According to r2SCAN, SnYRbBr6 (space group P312, no. 149) (lattice parameters set to RbScSnBr6 values) has an average nearest-neighbor distance ⟨dNN⟩ of 2.875 Å and a ⟨d⟩ from the Y site to its 6 NNs of 2.793 Å.

According to MACE-MPA-0 (machine-learned potential), Cr2HfN (space group P4/nmm, no. 129) has a lowest optical phonon frequency at Γ (imaginary shown as negative) of 94.66 cm-1.

At the HSE06 level, Ga3InSc2N6 (space group P-3m1, no. 164) (lattice parameters set to Sc2InAl3N6 values) shows a calculated Eg of 2.7 eV.

According to LDA, Zr4O (space group Pm-3m, no. 221) has a density of states within about 0.2 eV of the Fermi energy of 0.748 states/eV per atom.

According to BLYP, RuCr (space group Pm-3m, no. 221) has a mean atomic volume of 14 Å^3/atom.

At the r2SCAN level, SiO2 (space group P21) (at 8 GPa) (remark: without LO-TO splitting) shows a maximum zone-center phonon frequency (no LO-TO splitting) of 1291 cm-1. Measurements on SiO2 (P42/mnm) at ambient pressure find a highest zone-centre phonon of 966.2 cm⁻¹ (Raman).

According to HSE06, inverse perovskite SnSr3O (remark: without LO-TO splitting) has a maximum zone-center phonon frequency (no LO-TO splitting) of 244 cm-1.

At the r2SCAN level, GaAu2Sr (space group C2/m, no. 12) (lattice parameters set to SrCu2Ga values) shows a calculated Eg of 0.0 eV.

At the GFN1-xTB (tight binding) level, GaRh7 (space group Fm-3m, no. 225) (ε_[001] = +0.8%, uniaxial) (remark: without LO-TO splitting) shows a maximum zone-center phonon frequency (no LO-TO splitting) of 254 cm-1.

According to r2SCAN, InGa2Ge (space group Pmmm) (remark: doubtful: the k-mesh, or the interpolation on it, may be too coarse) has a density of states within about 0.2 eV of the Fermi energy of 0.411 states/eV per atom and a mean Fermi velocity ⟨vF⟩ of 9.610 10⁵ m/s.

At the r²SCAN+rVV10 level, SrCoS2O8 (space group C2/m) shows a ΔHf of -2.0 eV per atom.

According to r2SCAN, Pt4VMnTa2 (space group Cmmm, no. 65) has a lattice parameter a of 5.525 Å, a b lattice parameter of 7.968 Å, a cell length c of 5.521 Å, a mass per unit volume of 17.06 g/cm3 and an average nearest-neighbor distance ⟨dNN⟩ of 2.754 Å.